## CoNi4Au3 in Cmmm
PET-OMat-S (machine-learned potential) results
ΔE_f: 0.12 eV per atom

## C10H6Br2AgI4N2 in P-1
LDA results
V/N: 17.0 A^3/atom

## NdY2O4Cl in P4/mmm
HSE06 results
largest atomic spin magnetic moment: 2.825 μB

## NpF3 in P63/mmc
PBEsol results
a-axis length: 4.083 Å
c: 7.186 Å
crystallographic density D_x: 9.414 g/cm^3
mean NN distance: 2.365 Å
expt.: c = 7.288 Å (LaF3 type (tysonite)); NpF3 (P-3c1): density = 9.12 g/cm³ (298 K)

## Zn3PrBi2 in P-3m1, under biaxial strain of +3.6% in the (0001) plane
PBEsol results
DOS within ~0.2 eV of E_F: 1.550 states/eV per atom
degree of spin polarisation around E_F: 78.70 %
largest atomic spin magnetic moment: 2.124 μB
total energy per atom referenced to zero strain: 19.64 meV/atom
mean biaxial stress (tension positive): 3.700 GPa

## CBr4 in I-42m, at p = 3 GPa
LDA results
V/N: 22.7 A^3/atom
expt.: CBr4 (C2/c) at ambient pressure: volume = 31.88 Å³/atom (diffraction)

## TaSe2 in R-3m
LDA results
DOS within ~0.2 eV of E_F: 0.566 states/eV per atom
average Fermi velocity: 4.783 10⁵ m/s

## AgIn2Bi in R3m
SevenNet-0 (machine-learned potential) results
B_0: 42 GPa

## rhombohedral S, under biaxial strain of +1.5% in the (0001) plane
rev-vdW-DF2 results
harmonic average of the effective mass of holes over crystal directions: 2.173 mₑ
total energy per atom referenced to zero strain: 0.696 meV/atom
mean biaxial stress (tension positive): 0.535 GPa

## La2RhPt3Ge4 in P-4m2
PET-OMAD-S (machine-learned potential) results
lowest zone-center optical phonon frequency (negative if imaginary): 53.56 1/cm

## LiAg2Cl3 in Cmcm
revTPSS results
electron effective mass: 0.33 mₑ

## LaZr2Pb in Cmcm
r²SCAN results
Debye temperature from elastic wave velocities: 222.0 K

## NiZnC6N6 in Fm-3m
r²SCAN results
V/N: 19.4 A^3/atom

## IrCo6Ni5 in Cmmm, under uniaxial strain of +3% in the [001] direction
PBEsol results
calculated bandgap: 0.00 eV

## MgAu2SnS4 in I-42m
PET-OMAD-S (machine-learned potential) results
ΔE_f: -0.40 eV per atom

## Sn3Mg2Se2Te3 in Immm, under biaxial strain of +1.5% in the (001) plane
r²SCAN results
total energy per atom referenced to zero strain: 3.754 meV/atom
mean biaxial stress (tension positive): 1.418 GPa